Compound	Space group	System	Functional	Remark	Result	experimental value
LiC	#71	biaxial ε∥ = -1.5%, (100) plane	PBEsol	-	computed minimum direct band gap 3.470 eV	-
CuPd₃	#47	-	PBE	-	density of electronic states g(E) within roughly 0.2 eV on either side of the Fermi level 1.440 states/eV per atom; ⟨vF⟩ 2.274 10⁵ m/s	-
TiSnBa₂O₆	#99	-	PBE	-	density 6.330 g/cm³; mean nearest-neighbour (NN) spacing 2.158 angstrom; unit-cell parameter a 5.782 angstrom; unit cell dimension c 4.216 angstrom; minimum distance from Sn to any other atom 2.099 angstrom	-
molybdenum phosphide	#194	-	PBEsol	-	V/N 17.3 Å³ per atom	MoP (P-6m2): volume = 14.35 Å³/atom (diffraction)
rock salt niobium carbide	#225	-	PBEsol	without LO-TO splitting	highest-frequency Γ mode without LO–TO splitting 542 cm^-1	zone-centre TO phonon = 17 THz (zone-centre optical mode, TO and LO not distinguished)
ordered Ti₀.₅Zr₀.₅C	#123	-	PET-OMAD-S (machine-learned potential)	-	bulk modulus K 223 GPa	-
ordered Ge₁.₅Sn₁.₅N₄	#174	-	PET-OMat-S (machine-learned potential)	-	G_VRH 49.78 GPa; Young's modulus (Voigt–Reuss–Hill average) 126.7 GPa; stiffness matrix element C11 150.4 GPa; stiffness matrix element C12 67.83 GPa; stiffness matrix element C13 36.66 GPa; stiffness matrix element C33 266.9 GPa	-
NbBiSr₂O₆	#25	-	revTPSS	-	me* 1.76 mₑ	-
ordered InGa₀.₅Al₀.₅S₃	#8	-	LDA	-	V/N 20.2 Å³ per atom	-
ordered W₀.₅Mo₀.₅Se₁.₇₅Te₀.₂₅	#156	+3% (0001) biaxial strain, out-of-plane dimension fixed	SevenNet-0+D3(BJ) (machine-learned potential)	-	strain energy Es 24.85 meV per atom; average in-plane normal stress (+ tensile, − compressive) 5.985 GPa	-
Mn₂La₂I	#187	-	LDA	-	V/N 23.9 Å³ per atom	-
TiHfN	#31	-	PBE	-	formation energy from the elements -1.25 eV atom⁻¹	-
RuCaO₂Se	#123	pressurized to 15 GPa	PBEsol	doubtful	largest local magnetic moment (spin contribution) 0.000 μB	-
ordered Na₀.₅Li₀.₅C	#44	-	r²SCAN+D3(BJ)	without LO-TO splitting	highest-frequency Γ mode without LO–TO splitting 1921 cm^-1	-
β-indium monoselenide	-	-	GW (G₀W₀@PBEsol)	-	computed minimum direct band gap 0.960 eV	band gap = 1.34 eV (as the energy of the lowest free exciton, at 17 K, by optical absorption, on a single crystal)
Tl₂CuSr₂O₆	#64	-	PBEsol	-	longest center-to-vertex distance in the Tl coordination polyhedron 2.110 angstrom	-
MnCoCl2Br2	C2/m	-	PBE	not the ground state	largest local magnetic moment (spin contribution) 4.316 μB	-
CaMg4Hf	P-6m2	-	MACE-MPA-0 (machine-learned potential)	-	V/N 24.9 Å³ per atom	-
cubic barium titanate	#221	under uniaxial strain of -3.6% in the [111] direction, other dimensions fixed	HSE03	-	computed band gap 2.82 eV	unstrained BaTiO3 (Pm-3m): band gap = 3.41 eV (thermal gap from high-temperature equilibrium conductivity (above 600 C), conductivity minimum vs PO2)
magnesium germanium nitride	#160	-	PBE	doubtful: the gap is so narrow that the bands may be crossed or inverted	computed minimum direct band gap 0.100 eV	MgGeN2 (Pna21): band gap = 4.28 eV (film, optical transmittance)
BiMn₅Zr₁₂	#71	-	PBE	-	net magnetic moment μ 0.02 μ_B/atom	-
tantalum nitride	#194	biaxial ε∥ = -4.5%, (0001) plane	r²SCAN	-	strain along the (0001) plane normal 1.683 %	-
PdSn₂	#139	lattice fixed to that of Bi₂Pd	rev-vdW-DF2	-	density of electronic states g(E) within roughly 0.2 eV on either side of the Fermi level 0.512 states/eV per atom; ⟨vF⟩ 7.590 10⁵ m/s	-
TaNbN2	Cm	-	PET-OMat-S (machine-learned potential)	-	formation energy from the elements -1.12 eV atom⁻¹	-